First-principles data

Boltzmann equation in PET-OMat, on a structure that the potential relaxed and DFT didn't predicts that LiNdTe₂ [#166] (temperature: 300) has a mode-averaged relative phonon linewidth ⟨Γ/ω⟩ (MLFF + BTE, 300 K) of 29.14 %.

DFT-r2SCAN gives HfW₂N₄ [#57] a calculated direct gap E_g^dir of 1.04 eV.

DFT-r2SCAN predicts that NaLiBeF₄ [#82] has a net magnetization of 0.0 μB/atom.

As measured, NaHoF4 (alloy, P-6) has a formation enthalpy of -2308 kJ/mol (298 K, oxide melt solution calorimetry). r2SCAN0 predicts that NaHoF₄ (sodium holmium fluoride) [#125] has a formation enthalpy of -4.1 eV atom⁻¹.

r2SCANh predicts that YMg5Al9C10 [P1] has a static dielectric constant ε_0 of 22.

GW (G₀W₀@r2SCAN) gives Zr₆Ta₂Ir₅Ag₃Sn₆Ge₂ [#217] (start: r²SCAN) a calculated band gap of 1.0 eV.

DFT-r2SCAN gives RhPdAl2 [Fm-3m] a density ρ of 7.96 g cm⁻³, a formation energy ΔE_cp relative to the most competing phases of 72 meV/atom, a cohesive energy E_c of 5.16 eV atom⁻¹ and an electronic density of states at the Fermi level N(E_F) of 0.52 per eV per atom.

Boltzmann equation in r2SCAN+U gives triclinic bismuth nickelate (temperature: 300) (remark: without scattering by spins) an average lattice thermal conductivity at room temperature (r2SCAN+U) of 3.21 W m⁻¹ K⁻¹, a smallest principal value of the lattice thermal conductivity tensor at room temperature from the Boltzmann transport equation with r²SCAN+U of 2.64 W m⁻¹ K⁻¹ and a κ_lat anisotropy ratio (max/min) at room temperature from BTE calculations using r2SCAN with a Hubbard U correction of 1.47.

r2SCAN+U gives NiMnPt₂O₆ [#65] a B_0 of 209 GPa.

Experiment gives Bi2TeSe2 (alloy, R-3m) a band gap of 0.25 eV (ARPES at 10-80 K). DFT-HSE06 predicts that skippenite (Bi₂TeSe₂) [#166] has a calculated direct gap E_g^dir of 1.19 eV.

DFT-r2SCAN predicts that β-HfB₂O₅ has a shear modulus G of 147 GPa and a tensile modulus of 367 GPa.

HSEsol predicts that KScSiS₄ [#12] has a static dielectric constant ε_0 of 10.

AMSET without the carriers' screening of phonons (r2SCAN's bands fitted to HSE06's, with spin-orbit coupling) gives KSb₂Se₄ [#2] an electron mobility at room temperature (AMSET) of 22 cm²/Vs, an AMSET power factor at room temperature and optimal electron doping of 7.0 μW/(cm K²), a Seebeck coefficient calculated with AMSET at room temperature and an electron concentration of 10¹⁹ cm⁻³ of -346 μV K⁻¹, a peak n-type ZT at room temperature with an assumed lattice thermal conductivity of 0.19, an AMSET electron mobility along the second-best axis at room temperature of 9 cm²/Vs and a Fröhlich scattering rate for electrons in the pristine material at room temperature of 117.7 per ps.

r2SCAN+rVV10 gives CuSbTe₂ (copper antimony ditelluride) [#62] a shear modulus G of 22 GPa and a tensile modulus of 56 GPa.

r2SCAN+rVV10 predicts that BiSiTe3 [R-3] has a shear modulus G of 13 GPa and a tensile modulus of 34 GPa.

In experiments on TlInS2 (C2/c), the band gap is 2.2 eV (indirect). DFT-HSE06 predicts that TlInS₂ (thallium indium disulfide) [#108] has a calculated band gap of 1.5 eV.

DFT-r2SCAN predicts that TlPaO₃ [#221] has a calculated band gap of 3.0 eV.

r2SCAN+U gives the (010) surface plane of Bi₂₅FeO₃₉ [#1] a specific surface energy of 0.5 J/m2.

r2SCAN+rVV10 predicts that MgBe₃Se₄ [#215] has an atomic volume of 19 Å^3/atom.

DFT-r2SCAN gives Sc₃CO₂ [#71] a formation enthalpy of -2.6 eV atom⁻¹.

MPB, on r2SCAN with the gap of HSE06 gives MgBe₃SiN₄ [#84] a min. wavelength for anomalous dispersion (negative β_2) in a waveguide of 516 nm.

r2SCAN+rVV10 gives the (110) surface plane of SrPbTi₂O₆ [#107] a specific surface energy of 1.2 J/m2.

AMSET (r2SCAN's bands fitted to HSE06's, with spin-orbit coupling) predicts that MgCdSn₂O₆ [#146] (temperature: 300, bands: hse06, carriers: electrons, doping: 19) has a Seebeck coefficient calculated with AMSET at room temperature and an electron concentration of 10¹⁹ cm⁻³ of -121 μV K⁻¹, an AMSET power factor at room temperature and optimal electron doping of 3.5 μW/(cm K²), an n-type PF_max at room temperature (AMSET, best axis) of 3.7 μW/(cm K²), an n-type power factor anisotropy at room temperature (AMSET, best-axis peak over worst-axis value at the same doping) of 1.1 and a peak n-type ZT at room temperature with an assumed lattice thermal conductivity of 0.09.

DFT-r2SCAN predicts that ReAlSi [I4mm] has an atomic volume of 13 Å^3/atom.

Boltzmann equation in PET-OMat, on a structure that the potential relaxed and DFT didn't predicts that LaGd₃O₆ [#206] (temperature: 300) has a ratio of coherences' conductivity κ_C to total lattice thermal conductivity at room temperature (Boltzmann equation, machine-learned force field) of 9.65 %, a τ_4ph⁻¹/τ_tot⁻¹ for heat-carrying phonons at room temperature (machine-learned potential, Boltzmann equation) of 2.6 %, a MLIP-BTE mean free path Λ_50 at 50% thermal conductivity accumulation at room temperature of 95.0 nm, a κ_L along a at room temperature (MLIP, BTE) of 6.62 W m⁻¹ K⁻¹, a lattice thermal conductivity along the b axis at room temperature from the Boltzmann transport equation with a machine-learning potential of 6.62 W m⁻¹ K⁻¹ and a lattice thermal conductivity κ_L in the c direction at room temperature from the phonon BTE with a machine learning interatomic potential of 6.62 W m⁻¹ K⁻¹.

DFT-r2SCAN predicts that Be₂SiO₄ (beryllium silicate) [#31] has a r2SCAN-BTE κ_l ∥ a at room temperature of 57.89 W m⁻¹ K⁻¹, a b-axis κ_l at room temperature obtained by solving the BTE with the r²SCAN functional of 70.67 W m⁻¹ K⁻¹, a κ_L,c(300 K) from DFT (r2SCAN) + phonon BTE of 86.87 W m⁻¹ K⁻¹, a phonon MFP at 50% of cumulative κ_L at room temperature from the Boltzmann transport equation with r2SCAN of 143.6 nm, an average lattice thermal conductivity κ_L at room temperature without isotope scattering (Boltzmann transport equation, r2SCAN) of 72.56 W m⁻¹ K⁻¹ and a four-phonon contribution to the total scattering rate of heat-carrying phonons at room temperature (BTE, r2SCAN) of 1.9 %.

DFT-r2SCAN predicts that Lu₅Y₅Ni₄Pt₄Cu₂Pb₂Sb₈ [#82] has a density ρ of 9.60 g cm⁻³ and a cohesive energy E_c of 4.92 eV atom⁻¹.

a fit to the RPA's screening (on r2SCAN's bands) gives HfSnO₄ [#7] an inverse range of the dielectric screening of 1.47 Å⁻¹.

phonons alone in PBEsol, at 300 K gives ScHfB4 [Pmma] an electron mean free path λ (300 K) of 17.8 nm.

DFT-r2SCAN predicts that Pr₂Fe₂O₃Te₂ [#139] (remark: 4f moments left out) has a largest atom-resolved magnetic moment of 3.19 Bohr magnetons, a saturation magnetic polarisation J_s of 0.00 T and an energy of the lowest non-ferromagnetic order relative to the ferromagnetic state of -44 meV per magnetic atom.

a learned potential gives ordered ScIn₀.₅Al₂.₅ [#123] (pair: Al In) a minimum MLIP antisite pair formation energy (cells relaxed with the MLIP, not with DFT) of -0.04 eV and a lowest alternative site-ordering energy with the crystal as zero, by MLIP on cells optimised with the MLIP and not DFT (smallest cells, or any cell when clearly below zero) of -9 meV/atom.

DFT-HSE06 gives CdIn₂SiP₄ [#121] a calculated direct gap E_g^dir of 2.06 eV and a calculated SOC-corrected band gap of 2.05 eV.